Within HSE06@PBE, Tl12NFBr8 (P4/m) (+3% shear strain between [001] and [100]) is found to have a theoretical band gap E_g of 1.69 eV.

Zr5WN6 (C2/m) was studied in MACE-MPA-0 (machine-learned potential), where its enthalpy of formation equals -1.46 eV per atom.

RhCo2 (P-3m1, No. 164) was studied in DFT (r2SCAN), where its density of electronic states g(E) within roughly 0.2 eV on either side of the Fermi level equals 0.969 states/eV per atom, its spin polarization near the Fermi level equals -22.27 % and its largest on-site spin moment equals 2.013 μ_B.

MgTi2O5 (Pmmn, No. 59) was studied in r2SCAN+rVV10 (remark: doubtful: it includes the strain energy of another functional's geometry), where its enthalpy of formation equals -3.17 eV per atom. As measured, MgTi2O5 (Cmcm) has a formation enthalpy of -2509 kJ/mol (298 K, NIST-JANAF thermochemical tables).

hexagonal Laves phase TiFe2 was studied in DFT (r2SCAN) (remark: doubtful), where its density of electronic states g(E) within roughly 0.4 eV on either side of the Fermi level equals 0.644 states/eV per atom, its spin polarization near the Fermi level equals -14.50 % and its largest on-site spin moment equals 2.400 μ_B. In the lab, it shows an ordered moment of 1.4 μB (for Fe, the largest, on the 6h site, at 4 K).

Within hybrid DFT (HSE06), GaAlPSb (R3m, No. 160) (+3% (10-10) biaxial strain) (remark: doubtful: the step to a band edge, which was taken from another method's bands, may not hold here) is found to have a theoretical direct gap E_g,dir of 0.691 eV.

Within DFT (PBE), LaAgSTe (P21/c) (-1.6% biaxial strain in the (010) plane) is found to have a theoretical direct gap E_g,dir of 0.682 eV.

Within DFT (PBEsol), Cs4InNbBr12 (R-3m, No. 166) (+0.8% [11-20] uniaxial strain) is found to have a m_h* (harmonic average over directions) of 2.228 m₀.

TiVFe2 (P4/mmm, No. 123) was studied in DFT (PBE), where its total magnetic moment per atom equals 0.16 μ_B/atom.

Within PET-OMat-S (machine-learned potential), Lu3Pt2CoBi3 (Imm2, No. 44) is found to have a bulk modulus K of 87 GPa.

Within DFT (r2SCAN), K2ZrWO6 (P4/mmm, No. 123) (pressure: 3 GPa) is found to have a density of electronic states g(E) within roughly 0.2 eV on either side of the Fermi level of 0.089 states/eV per atom.

Within MACE-MPA-0 (machine-learned potential), CdHg2S3 (P3m1, No. 156) is found to have a cell volume per atom of 26.9 A^3/atom.

Within rev-vdW-DF2, BP (P-6m2) is found to have a single-crystal elastic constant C33 of 27.23 GPa, a single-crystal elastic constant C44 of 6.31 GPa and a Poisson's ratio (Voigt–Reuss–Hill average) of 0.230. When BP (F-43m) is measured, the Poisson's ratio is 0.19.

Ti2PdSi3 (C222, No. 21) was studied in DFT (r2SCAN), where its density of electronic states g(E) within roughly 0.4 eV on either side of the Fermi level equals 0.698 states/eV per atom.

Within PET-OMat-S (machine-learned potential), NiFe (Pm-3m, No. 221) is found to have a relative energy vs. the C2/m polymorph of 99.55 meV per atom.

Within rev-vdW-DF2, TaMoSe4 (P2/m, No. 10) (pressure: 1.5 GPa) is found to have a cell volume per atom of 20.4 A^3/atom.

FeCoB2 (P21/m) (+0.8% biaxial strain in the (001) plane) was studied in DFT (PBE), where its cell volume per atom equals 7.9 A^3/atom.

Within DFT (PBEsol), Si2GeO6 (C2, No. 5) (-2% (001) biaxial strain) is found to have an average electron effective mass of 0.52 m₀.

TaSi3C4 (Pm, No. 6) was studied in DFT (PBE) (remark: doubtful: it includes the strain energy of another functional's geometry), where its enthalpy of formation equals 0.56 eV per atom.

Within PET-OMat-S (machine-learned potential), Cs2AgScCl6 (P-3m1, No. 164) is found to have a single-crystal elastic constant C11 of 19.26 GPa, a single-crystal elastic constant C12 of 6.55 GPa, a single-crystal elastic constant C13 of 2.84 GPa, a single-crystal elastic constant C33 of 25.73 GPa and a single-crystal elastic constant C44 of 0.27 GPa.

lonsdaleite (C) (P63/mmc, No. 194) (-1% (0001) biaxial strain) was studied in LCBOP (force field) (remark: without LO-TO splitting), where its highest Γ-point phonon frequency equals 1320 cm-1. When unstrained C (diamond, Fd-3m) is measured, the highest zone-centre phonon is 1332 cm⁻¹ (single crystal, Raman).

Cs2AgSbCl6 (P4/mmm, No. 123) (P4/mmm ordering, 33% unlike pairs) was studied in DFT (PBEsol), where its cell volume per atom equals 30.2 A^3/atom. In the lab, Cs2AgSbCl6 (Fm-3m) shows a volume of 30.32 Å³/atom (213 K, diffraction).

TaMoN2I2 (P-6m2, No. 187) was studied in PBE+D3(BJ), where its cell volume per atom equals 17.0 A^3/atom.

ScTaCl8 (P2) was studied in DFT (PBE) (remark: doubtful), where its m_h* (harmonic average over directions) equals 2.136 m₀.

polydymite (Ni3S4) (-0.8% (001) biaxial strain) was studied in SevenNet-l3i5 (machine-learned potential), where its strain energy equals 0.946 meV per atom and its average in-plane normal stress (+ tensile, − compressive) equals -1.278 GPa.

Within PET-OMAD-S (machine-learned potential), Mg2SnSiN4 (I-4, No. 82) (-1% (001) biaxial strain) is found to have a strain energy of 1.073 meV per atom and an average in-plane normal stress (+ tensile, − compressive) of -1.440 GPa.

Within DFT (PBE), Ti2SiO6 (C2) (-3% uniaxial strain along [001], other dimensions held) (remark: doubtful) is found to have an average electron effective mass of 1.84 m₀.

Within PBE+U, K3TmV2O8 (P-3m1) is found to have a cell volume per atom of 16.9 A^3/atom. Experimentally, it has a volume of 16.29 Å³/atom (293 K, diffraction).

HfZrO4 (Pmn21) (at 2 GPa) was studied in DFT (PBEsol), where its m_h* (harmonic average over directions) equals 1.957 m₀.

Within DFT-LDA, NbWC (P4/nmm) is found to have a density of electronic states g(E) within roughly 0.2 eV on either side of the Fermi level of 0.475 states/eV per atom.

Within Stillinger-Weber (force field), wurtzite CdSe (using the CdS cell parameters) (remark: without LO-TO splitting) is found to have a highest Γ-point phonon frequency of 285 cm-1.

Within DFT (PBEsol), InGa3O6 (Cm, No. 8) is found to have a unit-cell edge length a of 11.46 Å, a b-axis lattice constant of 3.175 Å, a cell parameter along the c axis of 6.750 Å, a volumetric mass density of 5.986 g/cc, an avg. NN distance r_NN of 1.881 Å and a cell angle beta (conventional cell) of 108.5 deg.